PbSr<sub>3</sub>F<sub>8</sub> (space group Pm-3m) by SevenNet-0 (machine-learned potential) → lowest ω<sub>opt</sub>(Γ) (< 0 if imaginary) 79.65 1/cm
TaTi (space group Cmmm) by SevenNet-l3i5 (machine-learned potential) (remark: without LO-TO splitting) → highest phonon wavenumber at q = 0 (without LO–TO splitting) 178 1/cm
AlFe<sub>8</sub>Nb<sub>3</sub> (space group P3m1) by GGA-PBE → maximum local spin moment 1.690 μB
VSSe (space group P6<sub>3</sub>mc) by PBE+D3(BJ) → ρ 5.033 g/cm3, average nearest-neighbour interatomic distance 2.383 Å, lattice parameter a 3.212 Å, c lattice constant 11.96 Å, average distance from the V site to its 6 nearest neighbors 2.409 Å
In<sub>4</sub>AuCu<sub>7</sub> (space group P2/m) by GGA-PBEsol → formation enthalpy 0.02 eV per atom
θ-aluminium oxide (space group C2/m) by HSE06@PBE → calculated E<sub>g</sub> 6.49 eV [lab value: band gap = 7.4 eV (θ)]
NiPtCo<sub>2</sub> (space group Cmmm) by GGA-PBEsol → ρ 13.11 g/cm3, average nearest-neighbour interatomic distance 2.526 Å, lattice parameter a 5.051 Å, b-axis length 7.230 Å, c lattice constant 2.578 Å, average distance from the Pt site to its 12 nearest neighbors 2.553 Å
molybdenum(IV) sulfide (MoS<sub>2</sub>), 2D slab, both in-plane lattice constants changed by +1.2% by WC → calculated E<sub>g</sub> 1.53 eV
Y6PtNi12Au4 (space group Im-3m) by GGA-PBE → net magnetization 0.00 Bohr magnetons per atom
SMoO<sub>6</sub> (space group P4/n) by PET-MAD-S 1.6 (machine-learned potential) → volume per atom 12.3 Å3/atom [lab value: SMoO6 (C2/c): volume = 14.02 Å³/atom (diffraction)]
GaInO<sub>3</sub> (space group P6<sub>3</sub>/mmc) by r²SCAN → direction-averaged hole mass m<sub>h</sub> (harmonic mean) 1.599 m₀
Pt<sub>3</sub>ZrSe<sub>8</sub> (space group C2/m), uniaxial [001] strain of -3% by GGA-PBE → density of electronic states g(E) within roughly 0.4 eV on either side of the Fermi level 0.245 states/eV per atom